Computed values

Calculations on Ir2Ti2Y (Fmmm, no. 69) with HISS yield a volume of 19 Å³ per atom.

Calculations on CrFe4Pd (F-43m) with r2SCAN yield a volume of 13 Å³ per atom.

With HSE06, we obtain for ordered Mg0.25Cd0.5Zn0.25Se (Pm, no. 6) (at 1 GPa) a theoretical energy band gap of 2.1 eV.

Calculations on CsSe2TeV (P-1, no. 2) with r2SCAN yield a volume of 34 Å³ per atom.

Calculations on Ca2Zn4S2TeSe3 (C2) with LDA (remark: doubtful: it includes the strain energy of another functional's geometry) yield a formation enthalpy of -1.0 eV/atom.

Calculations on ZrSn2S4Se2 (Cm) (+1.5% biaxial strain in the (010) plane) with LDA yield a volume of 23 Å³ per atom.

With r2SCAN, we obtain for Cs2Te (Fm-3m, no. 225) a formation enthalpy of -1.2 eV/atom. In the lab, Cs2Te (Pnma) shows a formation enthalpy of -363 kJ/mol (at 298.15 K, by solution calorimetry).

Calculations on 3C-AlN with HSE06 yield a theoretical energy band gap of 4.6 eV. As measured, it has a band gap of 5.34 eV (zinc blende, indirect).

With PET-OMat-S (machine-learned potential), we obtain for BiK2Na (F-43m, no. 216) an incompressibility of 13 GPa.

With LDA, we obtain for Ca2Cu4Te3Se (Cm) a theoretical energy band gap of 0.5 eV.

With HSE06, we obtain for Al3Ca3Ga2Zn (P-62m, no. 189) (same cell size and shape as Ca3ZnAl3Sn2) a N(E) within ~0.2 eV of EF of 0.382 states/eV per atom.

Calculations on Ga2Se2Te (R-3m, no. 166) (biaxially strained by -0.5% in the (0001) plane) with rVV10 yield a theoretical energy band gap of 0.0 eV.